DFT results

Calculations on tin ditelluride (space group #166) (cell parameters taken from TiTe₂) with HSE12 yield a theoretical bandgap energy of 0.00 eV.
Calculations on HfSn₂S₄Se₂ (space group #8) with HSE06+D3(BJ) yield a volume per atom of 22.7 A^3/atom.
Calculations on VTi3C4 (space group I4/mmm) with DFT-LDA yield a D(E) averaged from about 0.2 eV below to about 0.2 eV above EF of 0.316 states/eV per atom.
With PET-OMAD-S (machine-learned potential), we obtain for NbRu₅ (space group #189) a modulus of rigidity (Hill average) of 130.6 GPa, a Hill-averaged Young's modulus of 339.9 GPa, a C11 of 452.0 GPa, a C12 of 196.4 GPa, a C13 of 188.9 GPa and a C33 of 518.2 GPa.
With PET-OMat-S (machine-learned potential), we obtain for RbCO3 (space group R-3c) a volume per atom of 21.3 A^3/atom. In experiments on RbCO3 (P21/c), the volume is 15.37 Å³/atom (diffraction).
With PET-MAD-S 1.6 (machine-learned potential), we obtain for BaAs3 (space group P21/c) a volume per atom of 29.1 A^3/atom.
With DFT-LDA, we obtain for VW (space group #221) a D(E) averaged from about 0.4 eV below to about 0.4 eV above EF of 0.816 states/eV per atom.
With DFT (PBEsol), we obtain for wurtzite zinc oxide (under uniaxial strain of +2% in the [112̄0] direction, other dimensions fixed) a theoretical bandgap energy of 0.67 eV. When unstrained ZnO (wurtzite, P63mc) is measured, the band gap is 3.2 eV.
With HSE06 hybrid DFT, we obtain for palladium ditelluride (space group #164) (+2% uniaxial strain parallel to [112̄0]) a lowest zone-center optical phonon frequency (negative if imaginary) of 53.51 cm-1.
Calculations on SrMg2Sb2O8 (space group R-3) with AM05 yield an ε∞ (isotropic average) of 3.673, a directionally averaged long-wavelength refractive index of 1.917 and a birefringence n∥ − n⊥ relative to the optic axis of -0.025.
With HISS, we obtain for MgSc₄Zr (space group #123) a D(E) averaged from about 0.4 eV below to about 0.4 eV above EF of 0.995 states/eV per atom.
With PET-OMAD-S (machine-learned potential), we obtain for MoRh2Zn (space group I4/mmm) a C44 of 109.4 GPa, a ν_VRH of 0.326, a polycrystalline longitudinal sound velocity of 5.717 km s⁻¹, a transverse acoustic velocity vT in polycrystalline form of 2.905 km s⁻¹ and a Debye temperature from elastic wave velocities of 404.2 K.